First-principles data

NiW2 (I4/mmm, No. 139), (110) surface plane, t_film = 9.0 Å / PBE / work function 4.93 eV
θ-tantalum(III) nitride, (11-20) surface plane, t_film = 5.9 Å / LDA / work function 4.59 eV; vs measured: TaN (phase not stated): work function 4.3 eV (film, approximate, gate metal)
MgSnTe4Ti, Bi substituting for Sn (BiSn) in a sheet, 1/4 substitution / r2SCAN (remark: doubtful) / work function 5.13 eV
NbSi4Ti (Amm2, No. 38), (010) surface plane, t_film = 7.1 Å / PBE / work function 4.57 eV
HfTi3 (P4/mmm, No. 123), (110) surface plane, t_film = 4.2 Å / PBE / work function 3.96 eV
bcc gold, (110) surface plane, t_film = 4.6 Å / PBEsol / work function 5.51 eV; vs measured: Au (fcc, Fm-3m): work function 5.37 eV ((110) face)
FeCoNi2B2 (Fmm2), (110) surface, 7.2 Å film / PBEsol / work function 4.71 eV
MnCoPd2 (Pmmm), (110) surface, 8.9 Å film / revPBE / work function 4.52 eV
Co5Pt (P2/m, No. 10), (001) surface plane, t_film = 18.4 Å / PBEsol / work function 5.20 eV
AsAuClLi (Pmmn, No. 59), (010) surface plane, t_film = 11.9 Å / PBEsol / work function 4.83 eV
C4Hf2NbTi (C2/m, No. 12), (010) surface plane, t_film = 6.4 Å / PBEsol / work function 3.51 eV
Mo2Cr (I4/mmm), (110) surface, 10.9 Å film / PBEsol (remark: doubtful) / work function 4.32 eV